When the K$_2$MgGeS$_4$(100) surface (I$\bar{4}$2m) (11.4-Å-thick slab) is calculated with DFT-LDA, the calculated minimum vertical band gap is 2.741 eV.
When Pb$_2$SnSTe$_2$ (P3m1) is calculated with HSE06 hybrid DFT, the calculated minimum vertical band gap is 0.798 eV.
When the (100) surface of LiAgMoO4 (I-4) (7.6 Å film) is calculated with HSEsol, the calculated minimum vertical band gap is 4.470 eV.
We ran r2SCAN meta-GGA on the (10$\bar{1}$0) surface plane of indium aluminum arsenide (In$_2$AlAs$_3$) (P6$_3$mc) (10.9-Å-thick slab) and found that its calculated minimum vertical band gap is 1.133 eV.
When Sr$_2$SiO$_4$ (P2$_1$/m) is calculated with HISS, the calculated minimum vertical band gap is 7.117 eV.
When lanthanum yttrium scandium oxide (LaY$_2$ScO$_6$) (Cm) is calculated with GGA-PBEsol, the calculated minimum vertical band gap is 3.791 eV.
We ran DFT-LDA on alpha-V$_2$O$_5$ (Pmmn) and found that its calculated minimum vertical band gap is 2.042 eV. Experimentally, V2O5 (Pmmn) has a smallest direct gap of 2.3 eV (powder, diffuse reflectance).
When a 2D sheet of Mo$_2$SSe$_2$Te (Cm) (3L) is calculated with r2SCAN+rVV10, the calculated minimum vertical band gap is 1.083 eV.
We ran HSE06 hybrid DFT on the (100) surface of YTaO4 (I41md) (10.4 Å film) and found that its calculated minimum vertical band gap is 4.461 eV. As measured, bulk YTaO4 (C2/c) has a band gap of 5.0 eV (transmittance).
We ran GGA-PBEsol on the In$_5$As$_2$Sb$_3$(010) surface (Cm) (6.7-Å-thick slab) and found that its calculated minimum vertical band gap is 0.513 eV. In experiments on bulk InAs0.4Sb0.6 (alloy, F-43m), the optical gap is 0.1 eV (298 K, approximate composition of gap minimum; may be raised by Moss-Burstein shift, optical absorption).
We ran HSE06 hybrid DFT on Sr$_5$N$_2$S$_2$ (C2/m) and found that its calculated minimum vertical band gap is 1.800 eV.
We ran WC on the BaNCOI(001) surface (Pnma) (17.7-Å-thick slab) and found that its calculated minimum vertical band gap is 3.999 eV.
When the (101) surface of Rb4SSe (P4/mmm) (18.0 Å film) is calculated with HSE06 hybrid DFT, the calculated minimum vertical band gap is 2.567 eV.
When a (010)-cut slab of rubidium silver niobium sulfide (Rb$_2$AgNbS$_4$) (about 14 Å thick, with tellurium in place of the outermost sulfur) is calculated with r2SCAN meta-GGA, the calculated minimum vertical band gap is 1.408 eV.
We ran HISS+SOC on the In$_5$PAs$_2$Sb$_2$(100) surface (Imm2) (8.8-Å-thick slab) and found that its calculated minimum vertical band gap is 1.636 eV.
When iridium phosphide (IrP$_2$) (P2$_1$/c) is calculated with rev-vdW-DF2, the calculated minimum vertical band gap is 1.551 eV.
We ran HSE12 on a 2D sheet of magnesium telluride (MgTe) (R$\bar{3}$m) (1L nanosheet) and found that its calculated minimum vertical band gap is 4.139 eV. Measurements on bulk MgTe (F-43m) find a band gap of 3.5 eV (quoted in the Experimental column of Table 1).
When the (010) surface of Pb2CdSeTe2 (Imm2) (9.3 Å film) is calculated with r2SCAN meta-GGA, the calculated minimum vertical band gap is 0.737 eV.
When the (11$\bar{2}$0) surface plane of rubidium bismuth fluoride (RbBiF$_6$) (R$\bar{3}$) (3.9-Å-thick slab) is calculated with HISS, the calculated minimum vertical band gap is 6.603 eV.
When the Ag$_3$PTe$_4$(100) surface (Pmn2$_1$) (13.0-Å-thick slab) is calculated with HSE03, the calculated minimum vertical band gap is 1.231 eV.
When the CsAsH(010) surface (C2/m) (11.3-Å-thick slab) is calculated with HSEsol, the calculated minimum vertical band gap is 0.950 eV.
We ran HSE06 hybrid DFT on the (11-20) surface of Pb3Sn2Se4Te (R3m) (8.6 Å film) and found that its calculated minimum vertical band gap is 1.441 eV.
When a 2D sheet of scandium selenide (Sc$_2$Se$_3$) (R$\bar{3}$m) (3L) is calculated with sX-LDA, the calculated minimum vertical band gap is 2.634 eV. Experiment gives bulk Sc2Se3 (Fddd) a band gap of 2.13 eV.
When a 2D sheet of InGa$_5$Te$_4$S$_2$ (Cm) (1L nanosheet) is calculated with PBEsol+D3(BJ), the calculated minimum vertical band gap is 1.627 eV.
We ran optB88-vdW on the (100) surface plane of cesium thallium niobium telluride (CsTl$_2$NbTe$_4$) (I$\bar{4}$2m) (12.3-Å-thick slab) and found that its calculated minimum vertical band gap is 1.159 eV.
We ran HISS on ullmannite-type IrSbS and found that its calculated minimum vertical band gap is 2.757 eV.
We ran vdW-DF3-opt2 on a (010)-cut slab of CdGeN$_2$ (about 14 Å thick, orientation given in the ordered crystal's axes, with magnesium in place of the outermost cadmium) and found that its calculated minimum vertical band gap is 1.030 eV.
When the (001) surface of β-CsBiS2 (P21/c) (10.8 Å film) is calculated with HSE06 hybrid DFT, the calculated minimum vertical band gap is 2.613 eV. When bulk CsBiS2 (β, CsSbS2 type, P21/c) is measured, the band gap is 1.43 eV.
When the (100) surface plane of strontium magnesium oxide (SrMg$_2$O$_3$) (Immm) (5.0-Å-thick slab) is calculated with HISS+SOC, the calculated minimum vertical band gap is 3.372 eV.
When BaScAuSe3 (P21/m) is calculated with HSE06 hybrid DFT, the calculated minimum vertical band gap is 1.062 eV.
When the (10-10) surface of MgAgCl3 (P-31m) (22.7 Å film) is calculated with r2SCAN meta-GGA, the calculated minimum vertical band gap is 3.569 eV.
When UBi2O6 (P-3m1) is calculated with HSEsol, the calculated minimum vertical band gap is 3.229 eV.